Formula, Space group, System, experimental value, Functional, Result
Na2H4Te2O7, P-1, -, -, r2SCAN meta-GGA, ΔE_f -1.3 eV atom⁻¹
SrNaP, #189, -, -, HSE06 hybrid DFT, theoretical minimum vertical gap between the valence and conduction bands 2.04 eV
MgBi2Te3I2, #164, -, -, HSE06 hybrid DFT, theoretical minimum vertical gap between the valence and conduction bands 1.68 eV
double perovskite BiYBa2O6, #225, -, volume = 15.73 Å³/atom (diffraction), r²SCAN+rVV10, volume per atom 16 Å³ per atom
PtRb2Se2, #71, carriers: holes, -, "full matrix elements in PBEsol, on HSE06's bands", hole mobility calculated with full matrix elements 8 cm²/(V s)
MnRb2Cl6, #225, -, -, r²SCAN+U+rVV10, m_e* 1.28 m_0
OsPbTl2O6, #148, -, -, r2SCAN meta-GGA, ΔE_f -1.0 eV atom⁻¹
SnTl2F4, #42, -, -, G0W0 from r²SCAN (with r²SCAN's spin-orbit coupling added), theoretical E_g^dir (G0W0+SOC) 3.90 eV; theoretical G₀W₀+SOC gap difference E_g(direct) − E_g(fundamental) 0.00 eV